DFT results

chalcopyrite cadmium germanium phosphide
functional: r²SCAN
remark: without LO-TO splitting
top zone-centre optical mode: 383 cm⁻¹

IrCoGe4 [P4/mmm]
functional: HSE12s
volume per atom: 15.6 Å³/atom

W2Ta3 [C2/m], on the lattice of Nb2Ta3
functional: HSE
calculated band gap Eg: 0.00 eV

Sr2PdTeO6 [C2/m]
functional: GGA-PBEsol
E_f: -1.86 eV atom⁻¹

Ba2Fe2Rh2BiAs3 [C2]
functional: r²SCAN
lowest ω_opt(Γ) (< 0 if imaginary): 62.19 cm⁻¹

ordered LiBa0.5Ca0.5Sb0.75As0.25 [Cm]
functional: r²SCAN
harmonic mean of the directional hole effective masses: 0.213 m0
maximum zone-centre phonon frequency ω_max of the modelled cell: 393.4 cm⁻¹
enthalpy of mixing ΔH_mix from the P-3m1 end members Li2BaCaAs2 and Li2BaCaSb2: 11.31 meV/atom

SrZn2Cl2F4 [Cm]
functional: GGA-PBEsol
effective mass of electrons: 0.47 m0

SnSiO4 [I-4], -3.6% uniaxial strain along [100]
functional: DFT-LDA
volume per atom: 15.6 Å³/atom

Cs2InScS4 [P-3m1]
functional: r²SCAN
volume per atom: 26.4 Å³/atom

CaRhF6 [R-3]
functional: GGA-PBEsol
remark: without LO-TO splitting
top zone-centre optical mode: 612 cm⁻¹

3R-copper indium oxide, +2.4% shear strain between [0001] and [1-100]
functional: PBE0
calculated band gap Eg: 2.46 eV

PbO2 [Pnnm]
functional: DFT-LDA
volume per atom: 13.7 Å³/atom
lab value: PbO2 (P42/mnm): volume 13.87 Å³/atom (diffraction)

TiRh4Zn2Ga [P4/mmm]
functional: r²SCAN
phonon-induced electrical resistivity parallel to the basal plane at 300 K: 8.049 μΩ·cm
300 K lattice-scattering resistivity along c: 6.713 μΩ·cm
λ: 0.094
electron MFP at 300 K: 31.83 nm

PtZn3 [P-6m2]
functional: optPBE-vdW
mean density of states in a window of roughly ±0.2 eV centred on EF: 0.379 states/eV per atom
⟨vF⟩: 7.643 10⁵ m/s
polarization-averaged intraband plasma energy: 6.881 eV
in-plane Drude plasma frequency: 6.303 eV
Drude plasma frequency for light polarized along c: 7.912 eV
orientation-averaged ρλ product: 9.964 10⁻¹⁶ Ω m²

SrGaB2O6 [R-3]
functional: HSE
volume per atom: 11.4 Å³/atom

AgAuS [P2_1/m]
functional: r2SCAN+D3(BJ)
volume per atom: 21.9 Å³/atom

AuIn2 [Fm-3m], +1% biaxial strain in the (110) plane
functional: DFT-LDA
volume per atom: 23.1 Å³/atom
lab value: unstrained AuIn2 (Fm-3m): volume 22.91 Å³/atom (diffraction)

InGa2As2Sb [P3m1]
functional: PET-OMat-S (machine-learned potential)
E_f: -0.17 eV atom⁻¹

aluminum nitride [Fm-3m]
functional: evGW0@r2SCAN
calculated minimum direct band gap: 8.203 eV
lab value: AlN (F-43m): smallest direct gap 5.93 eV (film, spectroscopic ellipsometry)

Sr2RuGa [R3m]
functional: GGA-PBEsol
remark: doubtful
⟨vF⟩: 3.278 10⁵ m/s

lutetium nickel borocarbide [I4/mmm], +1.5% uniaxial strain along [001], other dimensions held
functional: SCAN+rVV10
mean density of states in a window of roughly ±0.2 eV centred on EF: 0.489 states/eV per atom
energy difference ΔE with respect to the unstrained lattice: 2.848 meV/atom
uniaxial stress (tension positive): 5.736 GPa

SrGa2Se2Te2 [Cccm]
functional: r²SCAN
volume per atom: 30.8 Å³/atom

Ag2Cu3Zn [P4/mmm]
functional: r2SCAN+rVV10
E_f: 0.05 eV atom⁻¹

In6WO12 [R-3], -1.5% biaxial strain in the (0001) plane
functional: PET-OMAD-S+D3(BJ) (machine-learned potential)
volume per atom: 12.0 Å³/atom
lab value: unstrained In6WO12 (R-3): volume 12.19 Å³/atom (diffraction)

ZrTi3Fe2Al6 [R3m]
functional: EAM (force field)
remark: doubtful: it relaxed to a cell whose proportions differ from the given one's by over 8%
transverse sound velocity vt of the polycrystalline aggregate: 2.937 km s⁻¹
Debye temperature from elastic constants: 388.2 K

Ta4W4TiRu [P-1]
functional: DFT-LDA
mean density of states in a window of roughly ±0.4 eV centred on EF: 0.655 states/eV per atom

MgY2Co2 [Immm], at 1.5 GPa
functional: PET-OMat-S (machine-learned potential)
volume per atom: 19.3 Å³/atom

Pb2MgSnS4 [Pmm2]
functional: r²SCAN
volumetric mass density: 5.925 g cm⁻³
avg. NN distance rNN: 2.784 Å
a-axis lattice constant: 4.012 Å
b-axis length: 5.814 Å
unit cell dimension c: 8.238 Å
⟨dNN⟩ (Mg site, 6-fold coordination): 2.761 Å

Cs2H2FCl3 [Fmm2], +1.2% uniaxial strain along [100]
functional: r²SCAN
a-axis lattice constant: 8.856 Å
b-axis length: 9.986 Å
unit cell dimension c: 10.24 Å
volumetric mass density: 2.883 g cm⁻³
avg. NN distance rNN: 1.936 Å
shortest Cs–neighbor distance in the first coordination shell: 3.501 Å

TaGe [Cmmm]
functional: r2SCAN+SOC
mean density of states in a window of roughly ±0.4 eV centred on EF: 0.601 states/eV per atom

K2SiCl6 [Fm-3m]
functional: RS-DDH
calculated band gap Eg: 6.22 eV

CaRuPdIn [F-43m]
functional: GGA-PBEsol
incompressibility: 115 GPa